At the DFT (r2SCAN) level, the ruthenium aluminum silicide Ru3Al2Si (space group Cmmm) (under biaxial strain of +1.5% in the (100) plane) shows a longest center-to-vertex distance in the Si coordination polyhedron of 2.555 Å and a lattice strain perpendicular to the (100) planes of -1.092 %.
At the DFT (r2SCAN) level, tetragonal SrCuO2 (uniaxially strained by +1.5% along [001], zero transverse strain) shows a mean NN distance of 2.120 Å, a min. O–1NN distance of 1.953 Å and a longest center-to-vertex distance in the O coordination polyhedron of 1.953 Å.
According to hybrid DFT (HSE06), SrCd2YTe4 (space group Imma) (Imma order with 62% unlike pairs) has a calculated energy band gap of 0.0 eV.
According to DFT (r2SCAN), intermetallic HfMnCoSn (space group F-43m) (constrained to the TiMnCoSn lattice) has a mean NN distance of 2.608 Å and an average distance from the Hf site to its 8 nearest neighbors of 2.608 Å.
According to DFT (LDA), Hf2InC MAX phase (space group P63/mmc) has a DOS within ~0.2 eV of EF of 0.252 states/eV per atom.
At the rev-vdW-DF2 level, P2Se3 (space group P-3m1) shows a bulk elastic modulus of 42 GPa.
Measurements on unstrained PtAl (P213) find a band gap of 0 eV (a metal, no gap). At the sX-LDA level, FeSi-type PtAl ([001] axis strained uniaxially by -2.4%) shows a calculated energy band gap of 0.0 eV.
According to PET-MAD-S 1.6+D3(BJ) (machine-learned potential), the lutetium gallium chloride LuGaCl6 (space group C2) has a V/N of 25 Å^3/atom.
Measurements on C2N2Se3 (Pnma) find a volume of 21.99 Å³/atom (diffraction). According to r2SCAN+D3(BJ), C2N2Se3 (space group Pnma) has a V/N of 21 Å^3/atom.
According to PET-MAD-S 1.6 (machine-learned potential), Ga2Al2N3P (space group R3m) (under biaxial strain of +1% in the (0001) plane) has a V/N of 13 Å^3/atom.
At the DFT-PBEsol level, intermetallic Fe3Co5 (space group Pmmm) shows a calculated energy band gap of 0.0 eV.
According to GW (G0W0 from r2SCAN), the lead zinc sulfide PbZnS2 (space group I-42d) has a calculated energy band gap of 1.9 eV.